Computed values

Ti5GaFe6O18 in P1 | r2SCAN+U | shear modulus μ 70 GPa | E-modulus 188 GPa
SiPN3 in Cc | r²SCAN | cell volume per atom 11 Å³ per atom
Cd5RhTb6 in Immm | r²SCAN | formation energy from the elements -0.5 eV atom⁻¹
GaTi3O in Cmcm | r²SCAN | bulk modulus 166 GPa
Zr3Y4O12 in P-1, (111) slab | r²SCAN | surface formation energy 1.0 J m-2
PbGeB2O6 in R-3 | Boltzmann equation in the hybrid HSE06 | coherence fraction κC/κL at room temperature (HSE06, BTE) 5.37 % | HSE06 Boltzmann-transport lattice thermal conductivity anisotropy (highest/lowest direction) at room temperature 1.72 | LTC in the most thermally resistive direction at room temperature from the phonon Boltzmann equation at the HSE06 level 3.42 W/(m K) | mean frequency-normalised phonon linewidth at room temperature from HSE06 Boltzmann transport 2.01 % | average lattice thermal conductivity at room temperature (HSE06) 5.07 W/(m K)
SnAg3P7 in P2_1/m | HSE06 | lattice thermal conductivity along the a axis at room temperature from the Boltzmann transport equation with HSE06 2.84 W/(m K) | κ_lat along the b axis at room temperature from the phonon Boltzmann equation in HSE06 2.56 W/(m K) | lattice thermal conductivity along the c axis at room temperature (BTE, HSE06) 2.57 W/(m K) | Λ50 at room temperature (phonon BTE, HSE06) 71.0 nm | isotopically pure mean κL at room temperature (HSE06, BTE) 2.72 W/(m K) | four-phonon scattering fraction for heat-carrying phonons at room temperature (BTE, HSE06) 9.0 %; vs measured: thermal conductivity = 1.5 W/(m K) (polycrystal, 295 K, less the electrons' part, lattice part of the measured thermal conductivity)
GaMnBiO5 in Pbam | r2SCAN+U (remark: without scattering by spins) | κph,a (300 K, r2SCAN+U BTE) 4.05 W/(m K) | b-axis lattice thermal conductivity κl at room temperature from Boltzmann transport theory at the r²SCAN+U level 3.86 W/(m K) | κph ∥ c (300 K, BTE, r2SCAN with Hubbard U) 4.56 W/(m K) | largest principal value of the r2SCAN+U BTE lattice thermal conductivity tensor at room temperature 4.56 W/(m K) | directionally averaged isotopically pure lattice thermal conductivity κ_lat at room temperature from the Boltzmann transport equation with r²SCAN+U 4.19 W/(m K)